Calculated properties

[optB88-vdW] BiFe₂F₉ (bismuth iron fluoride) [P321, no. 150], with the lattice vectors of BiCo₂F₉: largest atomic spin magnetic moment = 4.181 Bohr magnetons
[LDA+U] TiAgF₆ (titanium silver fluoride) [P1̄, no. 2]: largest atomic spin magnetic moment = 0.571 Bohr magnetons
[r2SCAN] ZrV₂O₆ (zirconium vanadium oxide) [Cm, no. 8], spin-parallel state: largest atomic spin magnetic moment = 1.114 Bohr magnetons
[LDA] Mn₃B₇O₁₃Br [F4̄3c, no. 219], spin-parallel state: largest atomic spin magnetic moment = 4.570 Bohr magnetons
[PBEsol] TiF3Cl [Pm-3m]: largest atomic spin magnetic moment = 0.475 Bohr magnetons
[r2SCAN+D3(BJ)] beta-O [R3̄m, no. 166], at 1 GPa: largest atomic spin magnetic moment = 0.833 Bohr magnetons
[optPBE-vdW] U4Te3O4 [I4/mmm], +3% uniaxial strain along [001]: largest atomic spin magnetic moment = 2.484 Bohr magnetons
[WC] LaFeO3 [R-3c], spins 90° spiral (remark: doubtful): largest atomic spin magnetic moment = 3.018 Bohr magnetons; vs measured: LaFeO3 (Pnma): ordered moment 4.4 μB (for Fe, 110 K, neutron powder diffraction)